Calculated properties

crystal	space group	system	theory	remark	result	measured
rocksalt hafnium nitride	Fm-3m	-	DFT (LDA)	-	density of states N(E) averaged over approximately E<sub>F</sub> ± 0.2 eV 0.293 states/eV per atom; average electron speed at the Fermi level 11.24 10⁵ m/s; Hill shear modulus 180.7 GPa; Hill-averaged Young's modulus 454.0 GPa; elastic tensor component C<sub>11</sub> 697.0 GPa; elastic tensor component C<sub>12</sub> 117.1 GPa	shear modulus 174 GPa (rock salt), Young's modulus 411 GPa (rock salt), C11 679 GPa (rock salt), C12 119 GPa (rock salt)
tetragonal NaKNiF<sub>4</sub>	I4mm	+2.4% equibiaxial strain in (001)	HSE03	-	net magnetic moment μ 0.29 μB/atom	-
SrCdPF	P4/nmm	-	DFT-PBE	-	mean atomic volume 20.7 Å³/atom	-
tetragonal CuZrWO<sub>6</sub>	P4<sub>2</sub>nm	+2% equibiaxial strain in (110)	DFT-PBEsol	-	mean atomic volume 11.8 Å³/atom	-
rhombohedral manganese orthotellurate (Mn<sub>3</sub>TeO<sub>6</sub>)	R-3	-2.25% (11-20) biaxial strain, out-of-plane dimension fixed	DFT (r2SCAN)	not the ground state	mean nearest-neighbour distance 1.961 Å; smallest first-neighbour distance of manganese 2.055 Å; maximum distance from Mn to its first-shell neighbors 2.320 Å	-
Ga5AlP6	Cm	-	GW (G0W0@PBE)	-	calculated band gap E<sub>g</sub> 2.12 eV	-
orthorhombic Pb<sub>3</sub>ZrSn<sub>2</sub>O<sub>9</sub>	Amm2	-	DFT-PBEsol	-	formation energy from the elements -1.86 eV/atom	-
tetragonal Co<sub>3</sub>Ni<sub>3</sub>Cd<sub>2</sub>C<sub>2</sub>	P4mm	+1% equibiaxial strain in (110)	DFT (LDA)	-	calculated band gap E<sub>g</sub> 0.00 eV	-
tetragonal Hf<sub>2</sub>SnSiO<sub>8</sub>	I-4m2	-	DFT-PBE	-	m<sub>h</sub>* (harmonic average over directions) 3.618 m0	-
tetragonal Sn<sub>4</sub>C<sub>3</sub>Ge	P-4m2	-	PET-OMat-S (machine-learned potential)	without LO-TO splitting	maximum zone-center phonon frequency (no LO-TO splitting) 542 cm⁻¹	-
orthorhombic Cu<sub>2</sub>TaNbS<sub>6</sub>	Pmc2<sub>1</sub>	-	r2SCAN0	-	calculated lowest direct band-gap energy E<sub>dir</sub> 1.967 eV	-
cubic germanium monosulfide (GeS)	Fm-3m	-	MACE-MPA-0 (machine-learned potential)	doubtful: it includes the strain energy of another functional's geometry	formation energy from the elements -0.20 eV/atom	GeS (Pnma): formation enthalpy -69 kJ/mol, or -0.358 eV/atom (298 K)
hexagonal HfMn<sub>6</sub>Sn<sub>6</sub>	P6/mmm	ε_[0001] = +1.5%, uniaxial	DFT-PBEsol	-	net magnetic moment μ 0.99 μB/atom	-
cubic Al<sub>3</sub>In	Pm-3m	-0.75% equibiaxial strain in (111)	DFT-PBE	-	cell parameter a 4.242 Å; calculated density 4.259 g cm⁻³; mean nearest-neighbour distance 2.984 Å; smallest first-neighbour distance of indium 2.984 Å; maximum distance from In to its first-shell neighbors 3.015 Å; ε<sub>⊥</sub> (normal to the (111) plane) 0.783 %	-
theta-Ga2Cu	P4/mmm	-	DFT-PBEsol	-	mean atomic volume 16.1 Å³/atom	volume 15.59 Å³/atom (diffraction)
hexagonal SnTaTe<sub>4</sub>	P-6m2	-	rev-vdW-DF2	-	formation energy from the elements -0.11 eV/atom	-